- orthorhombic MoIr3Cs12F28 [Immm, #71]: r2SCAN formation energy per atom -2.63 eV per atom
- chalcopyrite MgSiP2: HSE06 formation energy per atom -0.50 eV per atom
- triclinic ordered In0.25Al1.75Te4O11 [P1, #1]: r²SCANh formation energy per atom -1.66 eV per atom
- Cd5ZnO6 [C2/m]: r2SCAN formation energy per atom -1.28 eV per atom
- Tm3UPt12 [P4/mmm]: r2SCAN formation energy per atom -1.11 eV per atom
- AuCu3-type Pd3Y: PBEsol formation energy per atom -0.86 eV per atom [experiment: formation enthalpy = -316 kJ/mol (give or take 0.067, by direct synthesis calorimetry)]
- CsPrZnTe3 [Cmcm]: r²SCAN+rVV10 formation energy per atom -1.31 eV per atom
- cubic Co3Pa [Pm-3m, #221]: r2SCAN formation energy per atom -0.14 eV per atom
- orthorhombic Bi2RhSr [Immm, #71]: r²SCAN+rVV10 formation energy per atom -0.58 eV per atom
- MgTaN2 [I41/amd]: r2SCAN formation energy per atom -1.29 eV per atom
- tetragonal TiOF [P4_2/m, #84]: r2SCAN formation energy per atom -3.37 eV per atom
- Ba7Eu(O2)8 [Cm]: PBE0 formation energy per atom -1.92 eV per atom